{"formula": "Ni8Si", "sg": "I4/mmm", "xc": "r2SCAN, from the Fermi surface", "average plasma frequency [eV]": 5.37}
{"formula": "CdIn2SnAs4", "sg": "I-42m", "xc": "r2SCAN+rVV10", "ρ [g/cm³]": 5.63, "signed distance to the hull of all other phases (positive above) [meV atom⁻¹]": 1, "cohesive energy per atom [eV atom⁻¹]": 3.06}
{"formula": "ordered AgIn0.0625Ga0.5Al0.4375Te2", "sg": "I-4, no. 82", "xc": "hybrid DFT (HSE06)", "computed electronic band gap [eV]": 1.56}
{"formula": "Ca1 Ni4 Zn1", "sg": "Cmmm, no. 65", "xc": "r2SCAN+rVV10", "ρ [g/cm³]": 6.88, "signed distance to the hull of all other phases (positive above) [meV atom⁻¹]": 0, "cohesive energy per atom [eV atom⁻¹]": 4.08, "DOS(EF) [per eV per atom]": 0.72}
{"formula": "Ba3NiIr2O9", "sg": "P63/mmc", "case": "(0001) surface, sites: 1", "xc": "RPA, on RPBE's structures", "H adsorption energy (RPA) [eV]": -0.94}
{"formula": "F5 Te1 Tl1", "sg": "Pnma, no. 62", "xc": "r2SCAN+rVV10", "volume [Å^3/atom]": 16.7, "expt.": "volume 17.93 Å³/atom (diffraction)"}
{"formula": "Ga2 Si1 Ta5", "sg": "I4/mcm, no. 140", "xc": "revTPSS", "ρ [g/cm³]": 13.83, "DOS(EF) [per eV per atom]": 0.42}
{"formula": "Cd24 Hg7 Tc1 Te32", "sg": "P-43m, no. 215", "xc": "r2SCAN+rVV10", "magnetic moment per atom [μB/atom]": 0.00}